DFT results

According to DFT (r2SCAN), Pt30Rh6Y11Ca (P-3m1) has a volume of 17 Å³/atom.
According to HSE06+D3, CsCaMgBiTe (Pnma) has a volume of 37 Å³/atom.
At the DFT (r2SCAN) level, Ni2Ba2GeP (Cmc21) shows a volume of 24 Å³/atom.
At the DFT (r2SCAN) level, HfZnN2 (R32) shows a volume of 16 Å³/atom.
According to DFT (r2SCAN), Sn2CuPtNa2 (Cccm) has a volume of 20 Å³/atom.
According to DFT (r2SCAN), Fe4GeSi (P4/nmm) has a volume of 12 Å³/atom.
In the lab, LiBO2 (P21/c) shows a volume of 9.26 Å³/atom (diffraction). According to DFT (r2SCAN), LiBO2 (P3121) has a volume of 7 Å³/atom.
At the hybrid DFT (HSE06) level, V2CuO6 (P21/c) shows a volume of 13 Å³/atom.
According to rev-vdW-DF2, Re2Ta5Se2 (I4/mmm) has a volume of 18 Å³/atom.
At the r2SCAN+rVV10 level, Al5As3S3 (Pmc21) shows a volume of 23 Å³/atom.
At the r2SCANh level, Pb16PdZr4Ti11O48 (Fmm2) shows a volume of 13 Å³/atom.
According to DFT (r2SCAN), Mo2RbO6 (Cmmm) has a volume of 15 Å³/atom.
According to hybrid DFT (HSE06), Ni6V2O9 (C2/m) has a volume of 10 Å³/atom.
At the DFT (r2SCAN) level, Rh2Y2Si (C2/c) shows a volume of 19 Å³/atom.
At the hybrid DFT (HSE06) level, SnMgCuNaS4 (Pc) shows a volume of 23 Å³/atom.
According to DFT (r2SCAN), Ti4GeN3 (R-3m) has a volume of 11 Å³/atom.
According to DFT (r2SCAN), PtScO2 (R-3m) has a volume of 13 Å³/atom.
According to r2SCAN+rVV10, Zn3CdI6 (P21/m) has a volume of 36 Å³/atom.
According to BEEF-vdW, Mg3Sc (I-43m) has a volume of 24 Å³/atom.
According to r2SCAN+rVV10, Al5BeMg9Cu4LiTe20 (I-4) has a volume of 30 Å³/atom.
At the DFT (r2SCAN) level, AlFe3Si5 (Cmm2) shows a volume of 13 Å³/atom.
According to DFT (r2SCAN), UB6O12 (P-1) has a volume of 13 Å³/atom.
According to r2SCAN+rVV10, Hf2Ge2TeSe (P4mm) has a volume of 21 Å³/atom.
Experimentally, TiO2 (I41/amd) has a volume of 11.35 Å³/atom (298 K, diffraction). At the r2SCAN+U level, anatase TiO2 shows a volume of 11 Å³/atom.
According to DFT (r2SCAN), Ga2CoZr (I4mm) has a volume of 15 Å³/atom.
At the rev-vdW-DF2 level, Sb2Si15As16S15 (P1) shows a volume of 24 Å³/atom.
At the DFT (r2SCAN) level, BeHgSe2 (I-42d) shows a volume of 22 Å³/atom.
According to DFT (r2SCAN), Ag2RbSe2 (I4/mmm) has a volume of 26 Å³/atom.
At the DFT (r2SCAN) level, Sr9Ru16O52 (P-1) shows a volume of 14 Å³/atom.
Experimentally, AlNdO3 (R-3c) has a volume of 10.69 Å³/atom (diffraction). At the DFT (r2SCAN) level, rhombohedral AlNdO3 shows a volume of 11 Å³/atom.
According to DFT (r2SCAN), Mg7Ge9O24 (P2) has a volume of 11 Å³/atom.
According to r2SCAN+D4, Bi3Zr (I4/mcm) has a volume of 29 Å³/atom.